Computed values

Task: estimate the HSE06 result for trigonal TiZrS4 (P3m1).
Answer: calculated electronic band gap 0.99 eV

Task: estimate the PW91 result for rock salt lithium bromide.
Answer: volume per atom 20.9 Å³ per atom
Measurements on LiBr (Fm-3m) find a volume of 20.81 Å³/atom (diffraction).

Task: estimate the PBEsol result for tetragonal Hf2VRh (I4_1/amd).
Answer: calculated electronic band gap 0.00 eV

Q: What does PBEsol give for tetragonal tin monocarbide (SnC) (I-4m2) (remark: doubtful)?
A: The DOS within ~0.2 eV of EF is 0.181 states/eV per atom.

Task: estimate the rSCAN result for orthorhombic CsO3Cl (Pnma) (+3.6% biaxial strain in the (001) plane).
Answer: calculated Eg^dir 6.129 eV

Task: estimate the LDA result for trigonal potassium diiodoargentate(I) (KAgI2) (P-3m1).
Answer: conduction-band effective mass 0.22 m₀

Task: estimate the PBE+D3 result for tetragonal Sn2CGe (P-4m2) (remark: doubtful: it includes the strain energy of another functional's geometry).
Answer: formation energy 0.63 eV/atom

Q: What does PBEsol give for perovskite-type rubidium niobate (Amm2)?
A: The lowest zone-center optical phonon frequency (negative if imaginary) is 30.87 cm^-1.